Crystal; Space group; System; experiment; Functional; Remark; Result
HfNbO4; Pmmn, orthorhombic; +1.5% biaxial strain in the (001) plane; -; r²SCAN+rVV10; doubtful: the average over energy may be far from the value at the Fermi level itself, and can even change the other way; electronic DOS in a window of about ±0.4 eV centered on the Fermi energy 0.501 states/eV per atom
ordered Mg0.5Hg0.5S; P-4m2, tetragonal; -; -; PBE; -; electron effective mass m* 0.16 m_0
Al2B3N5; R3m, rhombohedral; +3% uniaxial strain along [0001], other dimensions held; -; PBE; -; directional harmonic mean hole mass ⟨1/m_h*⟩⁻¹ 1.015 m_0
SnPt3SSe7; P3m1, trigonal; +1.6% biaxial strain in the (0001) plane; -; PBE+D3(BJ); -; "electronic DOS in a window of about ±0.4 eV centered on the Fermi energy 0.228 states/eV per atom; energy relative to the unstrained structure 5.363 meV atom⁻¹; average in-plane stress (σ_xx + σ_yy)/2 (tensile > 0) 2.526 GPa"
Pd5Hg; P3m1, trigonal; -0.5% biaxial strain in the (11-20) plane; -; PBE; doubtful; electronic DOS in a window of about ±0.4 eV centered on the Fermi energy 1.228 states/eV per atom
Ta2MoGa; Fm-3m, cubic; -; -; PET-MAD-S 1.6 (machine-learned potential); -; minimum optical phonon frequency ω_min at the Γ point (imaginary modes negative) 101.3 1/cm
PtNiGeSi; Pm, monoclinic; -; -; PBEsol; -; electronic DOS in a window of about ±0.2 eV centered on the Fermi energy 0.363 states/eV per atom
LiCr8O13; R-3; -; -; PBE+U; -; formation enthalpy -2.18 eV/atom
MgEuAg; Pnma; -; -; PBE+U; -; magnetic moment per atom 2.42 μB/atom
VZrPTe2; -; nanosheet; -; PBEsol; doubtful; ionization potential (IP) 4.78 eV
PtNiGe2; Pmc2_1, orthorhombic; +1.2% uniaxial strain along [010]; -; PBE+SOC; -; electronic DOS in a window of about ±0.2 eV centered on the Fermi energy 0.291 states/eV per atom
ordered SnS1.5Se0.5; P2_1/m, monoclinic; -; -; PBE+D3(BJ); -; "shortest Se–X distance (X in the first shell) 2.702 Å; longest Se bond length in the first coordination shell 2.704 Å"
PbSnSTe; Pmm2, orthorhombic; -1.5% biaxial strain in the (001) plane; -; MACE-MPA-0 (machine-learned potential); -; "energy relative to the unstrained structure 2.953 meV atom⁻¹; average in-plane stress (σ_xx + σ_yy)/2 (tensile > 0) -0.991 GPa"
SbB2N3; P-6m2; -; -; rev-vdW-DF2; -; volume per atom 10.4 A^3/atom
Ge3As4; P6_3, hexagonal; -; -; SevenNet-0 (machine-learned potential); -; elastic Debye temperature θ_D 107.7 K
chalcopyrite AGS; I-42d, tetragonal; -; band gap 2.56 eV; PBEsol; -; calculated minimum direct band gap 0.954 eV
Al2SiO5; C2/c, monoclinic; -; -; PBE; -; shortest interatomic distance involving Al 1.810 Å
Ga2AlN3; Cm, monoclinic; -1.5% uniaxial strain along [100]; -; PBEsol; -; electron effective mass m* 0.22 m_0
ordered Ba0.5Sr0.5TiO3; I4mm, tetragonal; -; -; r2SCAN; -; electron effective mass m* 0.64 m_0
W2GeSi3; Amm2; -3% biaxial strain in the (100) plane; -; PBE+SOC; doubtful; electronic DOS in a window of about ±0.2 eV centered on the Fermi energy 0.087 states/eV per atom
alpha-zirconium nitride chloride; -; -; ZrNCl (R-3m): band gap 3.0 eV; GLLB-SC; -; calculated E_gap 3.52 eV
YInGa2N4; P2/m; -; -; PET-MAD-S 1.6 (machine-learned potential); -; formation enthalpy -0.52 eV/atom
KI (potassium iodide); P6_3/mmc, hexagonal; at 1 GPa; KI (Fm-3m) at ambient pressure: density 3.13 g/cm³ (theoretical density); PBE; -; "lattice parameter a 4.830 Å; c-axis length 8.511 Å; theoretical density 3.205 g cm⁻³; mean nearest-neighbour (NN) spacing 3.508 Å; shortest I–X distance (X in the first shell) 3.508 Å; longest I bond length in the first coordination shell 3.508 Å"
ordered In0.4Ga0.4Al0.2As; R3m, rhombohedral; R3m order with 14% unlike pairs; -; MACE-MPA-0 (machine-learned potential); -; energy difference ΔE with respect to the R3m arrangement having 43% dissimilar-atom pairs 0.270 meV atom⁻¹
AgSbO3; R-3c; -; AgSbO3 (Fd-3m): volume 13.44 Å³/atom (298 K, diffraction); r2SCAN; -; volume per atom 11.9 A^3/atom
GaAl2N3; I-4m2, tetragonal; -; GaAl2N3 (alloy, P63mc): band gap 4.87 eV (film, optical transmittance and reflectance); HSE06@PBE; -; calculated minimum direct band gap 4.574 eV
zinc-blende gallium bismuthide; -; -; -; r2SCAN; -; electronic DOS in a window of about ±0.2 eV centered on the Fermi energy 0.062 states/eV per atom
MgHgZnO3; P3m1; -; -; r2SCAN; -; volume per atom 13.4 A^3/atom
Ga2AlBN4; Cm, monoclinic; -; -; r2SCAN; -; calculated E_gap 3.24 eV
skutterudite rhodium triantimonide; -; +2.4% biaxial strain in the (001) plane; -; revTPSS; -; calculated E_gap 0.00 eV
NbZrSi2O8; I-4m2, tetragonal; -; -; PBE; -; electronic DOS in a window of about ±0.4 eV centered on the Fermi energy 0.235 states/eV per atom
InAlP2; P3m1; -; -; GFN1-xTB (tight binding); -; "second-order elastic constant C44 22.39 GPa; Poisson's ratio (Hill) 0.315; H_V (empirical estimate) 4.371 GPa; speed of sound (longitudinal, polycrystalline) 5.492 km/s; aggregate shear-wave velocity V_S 2.855 km/s; elastic Debye temperature θ_D 330.6 K"